Simulation summary

| Formula | Space group | Case | Method | Remark | Result | measured |
|---|---|---|---|---|---|---|
| NaSrAs | F-43m | - | HSE06 | - | theoretical band-gap energy 1.97 eV | - |
| IrPTe | Pbca | As atom occupying a P lattice site (AsP), substitution level 1/8 | HSE06 | doubtful: it includes the strain energy of another functional's geometry | substitutional energy 0.27 eV | - |
| HfSb2 | I4/mcm | - | PBEsol | - | formation energy -0.47 eV/atom | - |
| Mo2CoNi2Si4 | Imm2 | - | PET-OMat-S (machine-learned potential) | - | Hill shear modulus 49.46 GPa; Young's modulus (Voigt–Reuss–Hill average) 135.3 GPa; highest Γ-point phonon frequency of the simulation cell 363.5 cm⁻¹; ν_VRH 0.367; longitudinal sound velocity v_l (polycrystalline) 6.138 km s⁻¹; transverse wave speed c_T in a polycrystalline solid 2.810 km s⁻¹ | - |
| Cs2HfCl4Br2 | C2/m | - | WC | - | theoretical band-gap energy 3.68 eV | - |
| TiSnS3Se | Imm2 | (110) slab, film 10.1 angstroms in thickness | optB88-vdW | - | ionization potential 5.98 eV | - |
| Ti4CSb2 | I4/mmm | - | r2SCAN | - | a-axis length 4.142 angstrom; unit-cell edge length c 14.12 angstrom; mass per unit volume 6.130 g/cm³; mean distance to the closest neighbouring atom 2.304 angstrom; shortest interatomic distance d_min 2.071 angstrom | - |
| scrutinyite-type stannic oxide | - | substitutional Re on the Sn site, 1 in 8 | r2SCAN | doubtful | substitutional energy 1.48 eV | - |
| BaMgO2 | P4/nmm | - | HSE06 | - | theoretical band-gap energy 4.17 eV | - |
| Ti6CSb2 | Fm-3m | (111) surface, 9.6 Å film | r2SCAN+D3(BJ)+SOC | - | density of states within about 0.2 eV of the Fermi energy 1.099 states/eV per atom | - |
| CaLaSe2 | P4/mmm | - | HSE06 | - | density of states within about 0.4 eV of the Fermi energy 0.283 states/eV per atom | - |
| MoVS3Se | Pmm2 | neutral S-on-Se antisite, 24-atom cell | HSE06+D3(BJ) | doubtful: the cells may be in different spin or electronic states, so their differences needn't come from the stated change | density of states within about 0.4 eV of the Fermi energy 0.293 states/eV per atom | - |
| CrGe | P6/mmm | - | HISS | - | density of states within about 0.2 eV of the Fermi energy 0.351 states/eV per atom | - |
| Hf4C2SbAs | P-6m2 | Zr atom occupying a Hf lattice site (ZrHf) (site 1 of 2), substitution level 1/16 | r2SCAN+SOC | - | substitutional energy -0.08 eV | - |
| Mg3Rh2NiIn3 | P-62m | (10-10) slab, film 13.1 angstroms in thickness | r2SCAN+rVV10 | - | work function 4.19 eV | - |
| Ga5AlP4Sb2 | Pmm2 | Si atom occupying a Sb lattice site (SiSb), substitution level 1/8 | r2SCAN | - | a-axis length 3.963 angstrom; unit cell dimension b 12.03 angstrom; unit-cell edge length c 5.692 angstrom; mean distance between the dopant and its 4 nearest neighbours 2.384 angstrom; change in cell volume per atom -1.239 % | - |
| BaGa4O7 | P6_3/m | - | PBEsol | - | atomic volume 12.7 A^3/atom | - |
| CdZn5S4Te2 | P3m1 | P atom occupying a S lattice site (PS) (site 4 of 4), substitution level 1/16 | LDA | doubtful: it includes the strain energy of another functional's geometry | substitutional energy 1.98 eV | - |
| LiScI4 | C2/m | sheet, 2 layers | MS2 | - | CBM depth below vacuum 4.42 eV | - |
| SrFe2O6 | P-31m | - | r2SCAN+rVV10 | doubtful | m_e* 1.76 mₑ | - |
| RbLiRuF6 | P312 | - | HSE06 | - | total magnetic moment per atom 0.22 μB per atom | - |
| Sr4BiP2 | I-42d | Sn substituting for Bi, 25% Sn | r2SCAN | - | density of states within about 0.4 eV of the Fermi energy 0.645 states/eV per atom | - |
| ZrCoNiZn | F-43m | (110) slab, film 8.5 angstroms in thickness | OFR2 | - | density of states within about 0.2 eV of the Fermi energy 0.707 states/eV per atom | - |
| Ba2CaTcO6 | I4/m | - | SevenNet-0 (machine-learned potential) | - | atomic volume 15.2 A^3/atom | - |
| BaCaGe | Pnma | (100) slab, film 17.0 angstroms in thickness | SOGGA | - | work function 3.51 eV | - |
| K3CoN6O12 | Fm-3 | neutral K vacancy (site 2 of 2), 44-atom cell, from the pure elements | r2SCAN | - | defect formation energy 5.38 eV | - |
| SrMgAg5 | I-4m2 | (100) slab, film 7.2 angstroms in thickness | HISS | doubtful: it includes the strain energy of another functional's geometry | surface energy γ 0.84 J m-2 | - |
| CaBiS2Br | C2/m | (110) slab, film 7.7 angstroms in thickness | vdW-DF3-opt2 | doubtful: it includes the strain energy of another functional's geometry | surface energy γ 0.52 J m-2 | - |
| ordered MgSe0.5Te0.5 | Cm | Cu atom occupying a Mg lattice site (CuMg) (site 4 of 4), substitution level 1/16 | DD-RSH-CAM | - | theoretical energy of the lowest unoccupied state relative to the highest occupied state 3.343 eV; total magnetization of the cell 1 Bohr magnetons; largest on-site spin moment 0.860 Bohr magnetons | - |
| MgCr5S8 | I-4m2 | neutral Mg self-interstitial (Mg_i), 28-site supercell, all Δμ = 0 relative to the elemental phases | LDA | doubtful: it includes the strain energy of another functional's geometry | defect formation energy -0.46 eV | - |
| HfNb2Sb | Cmcm | (001) slab, film 3.6 angstroms in thickness | HSE06 | - | work function 3.53 eV | - |
| HfTe3 | P21/m | - | rVV10 | - | a-axis length 6.017 angstrom; unit cell dimension b 3.942 angstrom; unit-cell edge length c 10.27 angstrom; mass per unit volume 7.715 g/cm³; mean distance to the closest neighbouring atom 2.948 angstrom; conventional unit-cell parameter β 97.45 deg | a = 5.88, b = 3.9, c = 10.063 Å (monoclinic ZrSe3-type, 295 K, powder XRD, on the paper's own axes) |